Calculated properties

L12 MnZn3 (Pm-3m) | r²SCAN | bulk modulus B 95 GPa
As3CsGe3 (Pnma) | r²SCAN+rVV10 | net magnetic moment μ 0.00 μ_B/atom
SrNiN (Pnma) | r²SCAN (remark: the magnetic order is undecided) | maximum local magnetic moment 0.60 μ_B | saturation magnetization 0.07 T | modulus of the electron spin polarization P(E_F) 15 % | energy gain of the FM state over the most stable alternative spin configuration -24 meV per magnetic atom
Co19Dy5P12 (P-62m) | r²SCAN | volume per atom 12.4 Å^3/atom
orthorhombic CuO2Sr | r²SCAN+U+rVV10 | shear modulus of elasticity 49 GPa | modulus of elasticity in tension 127 GPa
Na2Mg(SO4)2 (P-3) | r²SCAN | net magnetic moment μ 0.00 μ_B/atom
C2Ti3 MXene (P6_3/mmc) | r²SCAN+DMFT at 600 K with a fixed double counting, paramagnetic | DMFT bandgap E_g in the PM phase 0.0 eV | DMFT mass enhancement 1.12 | DMFT-calculated electronic heat capacity coefficient per f.u. 3.5 mJ/(mol K²) | max. local √⟨m_z²⟩ (DMFT) 1.53 μ_B | max. long-lived local moment m_z (DMFT, PM phase) 0.07 μ_B
Li4P2O7 (P-1) | r²SCAN | calculated energy band gap 6.49 eV
Ti2NbSi (P42/n) | r²SCAN | maximum local magnetic moment 0.51 μ_B | saturation magnetization 0.00 T | modulus of the electron spin polarization P(E_F) 0.00 % | energy gain of the FM state over the most stable alternative spin configuration -17 meV per magnetic atom
Ca3P14 (P2_1/c) | r²SCAN | density 2.38 g cm⁻³ | energy relative to the most stable decomposition products 40 meV atom⁻¹ | cohesive energy E_c 3.66 eV/atom
Ba2O8Ti3 (C2/c) | r²SCAN+U | shear modulus of elasticity 30 GPa | modulus of elasticity in tension 81 GPa
(010) Co5GaMn6 surface (Cmmm) | r²SCAN | γ_surf 2.02 J/m^2
orthorhombic perovskite O3SrZr (Pnma) | SCAN | volume per atom 13.8 Å^3/atom [lab value: volume 13.79 Å³/atom (diffraction)]
NaGeSbO5 (C2/c) | r²SCAN | net magnetic moment μ 0.00 μ_B/atom
Al2GeS (I-42d) | AFQMC on cohesion (against r²SCAN) | cohesive energy correction ΔE_coh from AFQMC 0.07 eV/atom
FeSiB (C2/m) | PBEsol+DMFT at 600 K with a fixed double counting | spectral weight on magnetic ions normalised to the total at the poorer edge of the DMFT energy gap, assigned 0 if there is no gap or a broad band sets it 0.00 % | mean long-time local moment on iron in dynamical mean-field theory 0.50 μ_B